{"formula": "orthorhombic Ni2PtPd", "sg": "Pmmm", "xc": "MACE-MPA-0 (machine-learned potential)", "remark": "without LO-TO splitting", "ω_max(Γ) [cm-1]": 220}
{"formula": "cubic ordered InAs0.75P0.25", "sg": "P-43m", "case": "(001) in-plane biaxial strain of +2.4%", "xc": "PBE+D3(BJ)", "remark": "doubtful: differences from other cells or methods may come from unequal k-meshes, smearings or other settings; without LO-TO splitting", "ω_max(Γ) [cm-1]": 287}
{"formula": "δ-WN", "case": "(11-20) in-plane biaxial strain of -0.5%", "xc": "GGA-PBE", "remark": "without LO-TO splitting", "ω_max(Γ) [cm-1]": 472}
{"formula": "trigonal ordered Ga0.5Al0.5P", "sg": "P3m1", "xc": "GGA-PBEsol", "remark": "without LO-TO splitting", "ω_max(Γ) [cm-1]": 436}
{"formula": "tetragonal Si2CGe", "sg": "I-42d", "case": "(001) in-plane biaxial strain of +1%", "xc": "LDA", "remark": "without LO-TO splitting", "ω_max(Γ) [cm-1]": 705}
{"formula": "monoclinic TiGe2O6", "sg": "C2", "xc": "r²SCAN", "remark": "without LO-TO splitting", "ω_max(Γ) [cm-1]": 975}
{"formula": "LiLuO2", "sg": "R-3m", "xc": "GGA-PBE", "remark": "without LO-TO splitting", "ω_max(Γ) [cm-1]": 499}
{"formula": "orthorhombic CsCdI2Br", "sg": "Pmmm", "case": "-1.2% axial strain in the [010] direction", "xc": "LDA", "remark": "without LO-TO splitting", "ω_max(Γ) [cm-1]": 186}
{"formula": "orthorhombic ZrWN2", "sg": "Pmm2", "xc": "PET-OMat-S (machine-learned potential)", "remark": "without LO-TO splitting", "ω_max(Γ) [cm-1]": 563}
{"formula": "orthorhombic Sc2GaN3", "sg": "Immm", "xc": "GGA-PBE", "remark": "without LO-TO splitting", "ω_max(Γ) [cm-1]": 578}
{"formula": "Pb2TiZrO6", "sg": "Amm2", "xc": "MACE-MPA-0 (machine-learned potential)", "remark": "doubtful: it relaxed to a cell whose proportions differ from the given one's by over 8%; without LO-TO splitting", "ω_max(Γ) [cm-1]": 786}
{"formula": "4H-SiC", "sg": "P6_3mc", "case": "at 12 GPa", "experiment": "SiC (3-layer polytype, F-43m) at ambient pressure: highest zone-centre phonon = 795 cm⁻¹ (Raman)", "xc": "GGA-PBEsol", "remark": "without LO-TO splitting", "ω_max(Γ) [cm-1]": 955}
{"formula": "monoclinic Pt3Cd3SnSb", "sg": "Pm", "xc": "PET-OMat-S (machine-learned potential)", "remark": "without LO-TO splitting", "ω_max(Γ) [cm-1]": 183}
{"formula": "monoclinic SnGe7SSe7", "sg": "Pm", "xc": "rVV10", "remark": "without LO-TO splitting", "ω_max(Γ) [cm-1]": 280}
{"formula": "rutile WO2", "sg": "P42/mnm", "xc": "GGA-PBE", "remark": "without LO-TO splitting", "ω_max(Γ) [cm-1]": 698}
{"formula": "demicheleite-(Br) (BiSBr)", "experiment": "highest zone-centre phonon = 287 cm⁻¹ (at room temperature, by Raman spectroscopy, on crystals)", "xc": "PBE+D3(BJ)", "remark": "without LO-TO splitting", "ω_max(Γ) [cm-1]": 286}